First-principles data

- zinc aluminum selenide (ZnAl₂Se₄) [Fd3̄m]: PBEsol wavenumber of the lowest-lying optical phonon at the Brillouin zone centre (negative if imaginary) 86.01 cm^-1, average κ_L at 300 K 9.000 W/(m K), lattice thermal conductivity (κ_xx + κ_yy + κ_zz)/3 at 300 K with one isotope per element 9.221 W/(m K)
- B11 TiAu: PBEsol atomic volume 16 Å³ per atom; vs measured: TiAu (Pm-3m): volume 17.23 Å³/atom (diffraction)
- D022 hafnium trialuminide [I4/mmm]: MACE-MPA-0 (machine-learned potential) atomic volume 17 Å³ per atom
- aluminium nitride (AlN): PBEsol+D3(BJ) effective mass of electrons 0.30 mₑ
- AgCuAl3 [P3m1]: SevenNet-0 (machine-learned potential) wavenumber of the lowest-lying optical phonon at the Brillouin zone centre (negative if imaginary) 71.93 cm^-1
- NiAs-type vanadium monophosphide: PBEsol ΔH_f -0.9 eV/atom; vs measured: formation enthalpy -255.2 kJ/mol (298 K)
- titanium monosulphide (TiS) [P6̄m2]: LDA mean Fermi speed 2.238 10⁵ m/s
- rock-salt SrO [Fm-3m], +1% biaxial strain in the (111) plane: PBEsol+D3(BJ) atomic volume 17 Å³ per atom; vs measured: unstrained SrO (Fm-3m): volume 17.19 Å³/atom (298 K, diffraction)